DFT results

Calculations on ZrNiSi3 in Cmmm (at 12 GPa) with MS0 yield a calculated band gap of 0.00 eV.
With BEEF-vdW, we obtain for Hg2PbBi5 in Cm a calculated band gap of 0.00 eV.
In the lab, unstrained ZnTe (F-43m) shows a volume of 28.22 Å³/atom (diffraction). Calculations on ZnTe (zinc telluride) in P6_422 ((10-10)-plane biaxial strain: -3%) with HSE yield a volume per atom of 25.1 Å³/atom.
With BEEF-vdW, we obtain for Cs2BaZn2Se4 (cesium barium zinc selenide) in C2/m a Debye temperature from elastic wave velocities of 155.0 K.
When unstrained BN (P63/mmc) is measured, the volume is 9.04 Å³/atom (diffraction). Calculations on h-BN in P6_3/mmc (-2.4% [1-100] uniaxial strain) with DFT-LDA yield a volume per atom of 8.6 Å³/atom.
Calculations on Ac2F2SeTe in P-3m1 with r²SCAN yield an elastic stiffness coefficient c13 of 39.77 GPa, an elastic stiffness coefficient c33 of 104.7 GPa, an elastic stiffness coefficient c44 of 41.88 GPa, a Poisson's ratio (Hill) of 0.265, a speed of sound (longitudinal, polycrystalline) of 4.051 km/s and a polycrystalline transverse sound velocity of 2.291 km/s.
With HSE, we obtain for ordered In2.5Ga0.5Se4 in I-4 a DOS within ~0.4 eV of EF of 0.227 states/eV per atom.
In the lab, unstrained C (diamond, Fd-3m) shows a hole mass of 0.75 m_e (300 K, density-of-states). Calculations on C in C2/m (+1% strain along [100], no Poisson relaxation) with vdW-DF2 yield a direction-averaged hole mass mh (harmonic mean) of 0.571 mₑ, an E(ε) − E(0) of 1.901 meV/atom and a uniaxial stress (+ tensile, − compressive) of 9.892 GPa.
Calculations on HfTiCoSi2 (hafnium titanium cobalt silicide) in I-4m2 with GGA-PBEsol yield a DOS within ~0.2 eV of EF of 0.977 states/eV per atom, a spin polarization near EF of 31.70 %, a max. atomic spin moment ms of 0.576 μB, an E_MCA (positive: easy axis, negative: easy plane) of 0.014 meV/atom, a magnetocrystalline anisotropy energy density (positive for an easy axis) of 0.147 MJ/m³ and an orbital contribution to the magnetic moment of the most magnetic element of 0.025 μB.
Calculations on Al2Ga6S3Se5 in P3m1 (at 2 GPa) with GW (G0W0 from r2SCAN) yield a calculated direct gap Eg,dir of 2.737 eV.
Calculations on Ag5Cu3 in I4mm (-3% uniaxial strain along [100]) with GGA-PBEsol yield a volume per atom of 14.6 Å³/atom.
Calculations on Sr2AgBi in Fm-3m with HSE (remark: doubtful: the gap is so narrow that the bands may be crossed or inverted) yield a calculated band gap of 0.08 eV.
With PBEsol+D3(BJ), we obtain for ordered Mg0.5Cd0.5S in P-4m2 an elastic stiffness coefficient c33 of 70.20 GPa, an elastic stiffness coefficient c44 of 24.61 GPa, a Poisson's ratio (Hill) of 0.380, a speed of sound (longitudinal, polycrystalline) of 4.856 km/s, a polycrystalline transverse sound velocity of 2.137 km/s and a Debye temperature from elastic wave velocities of 251.2 K.
Calculations on BaInVF6 (barium indium vanadium fluoride) in P3m1 (spin spiral with a rotation angle of 120°) with r²SCAN yield a total magnetic moment per atom of 0.00 Bohr magnetons per atom.
With GGA-PBEsol, we obtain for Cd8S3O2SeTe2 in Pmm2 a volume per atom of 24.8 Å³/atom.
With r²SCAN, we obtain for AsHf2KO6 in Amm2 (at 6 GPa) a longest center-to-vertex distance in the O coordination polyhedron of 2.210 Å and a relative change in volume ΔV/V0 of -3.586 %.
With r²SCAN, we obtain for the Ir-Al compound IrAl3 in P6_3/mmc a volume per atom of 15.3 Å³/atom.
Calculations on C4H9NO2Se in P-1 (at 1.5 GPa) with r2SCAN+D3(BJ) (remark: doubtful) yield a direction-averaged hole mass mh (harmonic mean) of 2.277 mₑ.
Calculations on HfSi3C2Ge2 in P-4m2 with GGA-PBEsol yield a DOS within ~0.2 eV of EF of 0.357 states/eV per atom.
With SevenNet-0 (machine-learned potential), we obtain for the Nb-Co-Al compound Nb2Co2Al in Immm a volume per atom of 14.7 Å³/atom.
With r²SCAN, we obtain for ordered Ti0.75Hf0.25C in Cmmm ((001)-plane biaxial strain: -3%) a longest center-to-vertex distance in the C coordination polyhedron of 2.231 Å and a lattice strain Δd/d0 of the (001) planes of 1.633 %.
With r²SCAN, we obtain for the Mo-Au compound MoAu2 in Immm a DOS within ~0.2 eV of EF of 1.163 states/eV per atom and an average band velocity magnitude at EF of 2.873 10⁵ m/s.
Calculations on ZrPd3Ge2Si2 in Pm with GGA-PBEsol yield a formation enthalpy of -0.49 eV/atom.
Calculations on ZrRuCoGa in P-42m with GGA-PBEsol yield a volume per atom of 14.2 Å³/atom.